DFT results

tetragonal InBSb₂ (P4̄m2, No. 115), biaxially strained by +3% in the (100) plane | revTPSS | electronic density of states near the Fermi level (within about 0.2 eV) 0.261 states/eV per atom | average band velocity magnitude at EF 5.740 10⁵ m/s
alpha-germanium(II) selenide (Pnma, No. 62) | PBE0@PBE | theoretical minimum direct band gap 2.048 eV; vs lab value: smallest direct gap 1.15 eV (single crystal, room-temperature absorption)
CdMnCl₄, two-dimensional (2D) nanosheet, ε_biax = +2.4% in plane | DFT-r2SCAN | total magnetic moment per atom 0.83 μB per atom
orthorhombic SrH₄O₃ (Pmc2₁, No. 26), biaxially strained by -0.8% in the (100) plane | HSE06@PBE | theoretical minimum direct band gap 6.284 eV
tetragonal Ca₃F₂Br₄ (I4/mmm, No. 139) | PET-MAD-S 1.6 (machine-learned potential) | GH 7.75 GPa | Young's modulus (Voigt–Reuss–Hill average) 20.77 GPa | C11 34.71 GPa | C12 14.00 GPa | C13 3.02 GPa | C33 97.52 GPa
Na2WO4 (Fd-3m), -1.5% uniaxial strain along [111] | CHGNet 0.3.0 (machine-learned potential) | volume 14.3 Å^3/atom; vs lab value: unstrained Na2WO4 (Fd-3m): volume 13.59 Å³/atom (298 K, diffraction)
GaAl4P4As (R3m), at 8 GPa | r²SCAN+D4 (remark: without LO-TO splitting) | highest Γ-point phonon frequency 521 cm⁻¹
orthorhombic TaVO₄ (Cmmm, No. 65) | DFT-r2SCAN (remark: doubtful: it includes the strain energy of another functional's geometry) | formation enthalpy -2.88 eV atom⁻¹
tetragonal SnSi₂C₃ (I4̄m2, No. 119), biaxially strained by +1.2% in the (001) plane | DFT-PBEsol | out-of-plane strain normal to (001) -0.988 %
cubic elemental tin (Ia3̄, No. 206) | SevenNet-0 (machine-learned potential) | volume 33.2 Å^3/atom; vs lab value: Sn (I41/amd): volume 27.05 Å³/atom (diffraction)
tetragonal MoCoAl₂ (P4/mmm, No. 123) | MACE-MPA-0 (machine-learned potential) | volume 13.3 Å^3/atom
orthorhombic SbNbO₄ (Cmmm, No. 65), 8 GPa | DFT-r2SCAN | lowest Γ-point phonon frequency excluding acoustic modes (imaginary reported as negative) -243.6 cm⁻¹
rock-salt NaF (Fm-3m) | PET-OMAD-S (machine-learned potential) | GH 31.29 GPa | Young's modulus (Voigt–Reuss–Hill average) 76.53 GPa | C11 97.92 GPa | C12 20.10 GPa | C44 27.04 GPa | Hill-averaged Poisson ratio 0.223; vs lab value: shear modulus 31.4 GPa, Young's modulus 77 GPa (polycrystal, 298 K), C11 97.3 GPa (298 K, ultrasonic pulse superposition), C12 24 GPa (single crystal, 298 K, adiabatic), C44 28.8 GPa (rocksalt, low-temperature limit), Poisson's ratio 0.24 (single crystal, 300 K, isotropic average of handbook single-crystal elastic constants)
trigonal InVCSn (P3m1, No. 156), 0.5 GPa | MACE-MPA-0 (machine-learned potential) | volume 19.6 Å^3/atom
monoclinic ordered Al₀.₅Ga₁.₅O₃ (Cm, No. 8), biaxially strained by +2% in the (010) plane | DFT-PBE | theoretical band gap 2.35 eV; vs lab value: Al0.5Ga1.5O3 (alloy, monoclinic beta, C2/m): band gap 5.15 eV (film, XPS energy loss onset)
Cd2I3Cl (R-3m), +1.6% biaxial strain in the (0001) plane | vdW-DF-cx | energy difference ΔE with respect to the unstrained lattice 2.900 meV atom⁻¹ | average of the two in-plane principal stresses (tension taken as positive) 0.849 GPa
trigonal Mo₂SSe₂Te (P3m1, No. 156) | PBE+D3(BJ) | length of lattice vector a 3.296 Å | unit-cell parameter c 12.83 Å | mass density 7.009 g/cm³ | mean nearest-neighbour distance 2.522 Å | minimum first-shell distance around Te 2.698 Å | longest center-to-vertex distance in the Te coordination polyhedron 2.698 Å
FeNbTe2Se2 (P-6m2) | optB86b-vdW | formation enthalpy -0.29 eV atom⁻¹
tetragonal LaLuV₂O₈ (I4̄m2, No. 119) | DFT-PBEsol (remark: doubtful) | hole effective mass mh* harmonically averaged over directions 1.443 m_e
NbSiC2 (Pm) | DFT (LDA) | electronic density of states near the Fermi level (within about 0.4 eV) 0.325 states/eV per atom
rhombohedral GaInO₃ (R3, No. 146) | DFT-PBEsol (remark: doubtful) | hole effective mass mh* harmonically averaged over directions 2.001 m_e
hexagonal Cs₃AuTe (P6₃/mmc, No. 194) | PET-OMat-S (machine-learned potential) | volume 67.5 Å^3/atom
trigonal Sc₂AlN₃ (P3̄m1, No. 164), under uniaxial strain of +3% in the [11̄00] direction | MACE-MPA-0 (machine-learned potential) | lowest Γ-point phonon frequency excluding acoustic modes (imaginary reported as negative) 153.6 cm⁻¹
Al2O3 (R-3) | rSCAN | structural energy difference relative to the Cmc21 form -20.94 meV atom⁻¹